First-principles data

Sr10MgCd (I4/mmm)
functional: DFT-PBEsol
calculated band gap: 0.0 eV

Au8Sn (I4/mmm)
functional: PET-OMat-S (machine-learned potential)
mean atomic volume: 19 Å3/atom

tetragonal Mg2PtRhCu4 (I4/mmm, No. 139)
functional: DFT-PBEsol
polycrystalline longitudinal sound velocity: 4.996 km s⁻¹
polycrystalline transverse sound velocity: 2.646 km s⁻¹
Debye temperature from elastic constants: 372.1 K

orthorhombic Hf2N (Pnnm, No. 58)
functional: DFT-PBEsol
mean atomic volume: 15 Å3/atom

Hf3MoRu2 (P4/mmm)
functional: DFT-HSE06
minimum optical phonon frequency ω_min at the Γ point (imaginary modes negative): 74.67 1/cm

trigonal Sn4Si3C (P3m1, No. 156), +0.75% biaxial strain parallel to (0001)
functional: GAM
mean atomic volume: 26 Å3/atom

cubic Cs2RbRhCl6 (Fm-3m, No. 225)
functional: DFT (LDA)
mean atomic volume: 29 Å3/atom

MgYCo4 (F-43m)
functional: DFT-PBEsol
calculated band gap: 0.0 eV

trigonal Rb2NaAlF6 (P-3m1, No. 164)
functional: SevenNet-l3i5 (machine-learned potential)
compression modulus: 15 GPa

Fe3PbGe2 (P-6m2)
functional: MACE-MPA-0 (machine-learned potential)
enthalpy of formation: 0.1 eV atom⁻¹

cubic Nb3AuN (Pm-3m, No. 221)
functional: r2SCAN+D3(BJ)-ATM+SOC
enthalpy of formation: -0.6 eV atom⁻¹

monoclinic ordered Mg0.25Zn0.75Se0.5Te0.5 (Pm, No. 6)
functional: PET-OMat-S (machine-learned potential)
enthalpy of formation: -0.7 eV atom⁻¹

monoclinic AuPdIn (C2/m, No. 12)
functional: DFT-r2SCAN
electron-phonon coupling parameter: 0.529
mean free path l_e of conduction electrons at 300 K: 7.873 nm

orthorhombic ordered CaMgAu2Al0.5Ga0.5 (C222, No. 21), -4.5% biaxial strain parallel to (010)
functional: DFT-HSE06
remark: without LO-TO splitting
top zone-centre optical mode: 350 1/cm

tetragonal LuTi2InC (P4/mmm, No. 123)
functional: SOGGA
elastic tensor component C33: 286.3 GPa
elastic tensor component C44: 77.26 GPa
polycrystalline Poisson's ratio ν (Hill average): 0.207
polycrystalline longitudinal sound velocity: 5.747 km s⁻¹
polycrystalline transverse sound velocity: 3.493 km s⁻¹
Debye temperature from elastic constants: 450.2 K

orthorhombic BaYCuSe3 (Cmcm, No. 63), -3% biaxial strain parallel to (001)
functional: DFT-r2SCAN
maximum distance from Se to its first-shell neighbors: 2.847 Å
out-of-plane strain normal to (001): 1.557 %

Ag3CuAl6 (P-3m1)
functional: DFT-PBEsol
minimum optical phonon frequency ω_min at the Γ point (imaginary modes negative): 45.51 1/cm
ab-plane electron-phonon resistivity at 300 K: 8.277 uOhm cm
phonon-limited resistivity along the c axis at 300 K: 18.55 uOhm cm
electron-phonon coupling parameter: 0.313
mean free path l_e of conduction electrons at 300 K: 15.54 nm

In4NAs3 (P3m1)
functional: DFT-r2SCAN
ρ: 5.787 g cm⁻³
mean distance to the closest neighbouring atom: 2.460 Å
length of lattice vector a: 4.127 Å
c-axis lattice parameter: 13.58 Å
⟨d_NN⟩ (As site, 4-fold coordination): 2.599 Å

rhombohedral Ti3W3Au2 (R32, No. 155)
functional: DFT-r2SCAN
DOS near E_F (about ±0.2 eV): 0.902 states/eV per atom

cubic CsRbKP (F-43m, No. 216)
functional: PBEsol+D3
mean atomic volume: 33 Å3/atom

monoclinic SnZrPb2O7 (C2, No. 5)
functional: DFT-r2SCAN
mean atomic volume: 14 Å3/atom

rhombohedral In2O3 (R-3, No. 148), under +2.25% shear between [11-20] and [1-100]
functional: DFT-r2SCAN
remark: without LO-TO splitting
top zone-centre optical mode: 611 1/cm
expt.: unstrained In2O3 (cubic bixbyite, Ia-3): highest zone-centre phonon = 628 cm⁻¹ (powder, 300 K, Raman scattering)

CsAlC2O6 (R-3)
functional: DFT-r2SCAN
electron band mass: 0.71 m₀

trigonal ordered Si0.5Ge0.5 (P3m1, No. 156)
functional: DFT-HSE06
calculated band gap: 1.1 eV
expt.: Si0.5Ge0.5 (alloy, amorphous): optical gap = 1.43 eV (film, hydrogenated a-Si,Ge:H, about 50 at.% Ge, magnetron sputtered, Tauc plot)